Simulation summary

As measured, Si (Fd-3m) has a volume of 20.02 Å³/atom (300 K, diffraction). Within DFT-PBE, silicon (C2/m) is found to have a mean atomic volume of 21.3 Å³ per atom.